HSE06 gives Ba₂TiPbO₆ in #225 (remark: doubtful) a hole mass (harmonic mean over directions) of 1.192 m_e. r2SCAN gives ScNiCuZn in #216 an electron-phonon coupling constant λ of 0.597 and an electrons' mean free path at 300 K of 4.112 nm. spline MEAM (force field) gives Si in Ia-3 (-3% biaxial strain in the (001) plane) a volume of 17 Å³ per atom. In experiments on unstrained Si (Ia-3), the volume is 18.26 Å³/atom (diffraction). r2SCAN gives NiPbO3 in R3c (remark: doubtful: the cells may be in different spin or electronic states, so their differences needn't come from the stated change) a volume of 11 Å³ per atom. r2SCAN gives ordered HgS₀.₇₅Se₀.₂₅ in #156 a density of 7.543 g/cm³, a mean distance to the nearest neighbour of 2.581 Å, a lattice constant a of 4.235 Å, a lattice constant c of 13.86 Å and a mean distance from the Hg site to its 4 nearest neighbours of 2.596 Å. r2SCAN gives LaMgNi₂Ga₂ in #164 (P = 6 GPa) a lowest optical phonon at the zone centre (negative if imaginary) of 102.7 cm⁻¹. PBEsol predicts that InGa₂BAs₄ in #160 (biaxially strained by -2.4% in the (0001) plane) has a volume of 21 Å³ per atom. r2SCAN gives Co3Pt6CuNi2 in C2/m a density of states within about 0.4 eV of the Fermi level of 0.845 states/eV per atom, a spin polarisation near the Fermi level of -60.10 %, a highest zone-centre vibration of the computed cell of 249.6 cm⁻¹, a largest spin moment on one atom of 2.082 μB and an energy of mixing from CoPt2Cu and CoPt2Ni in the R-3m structure of 9.672 meV/atom.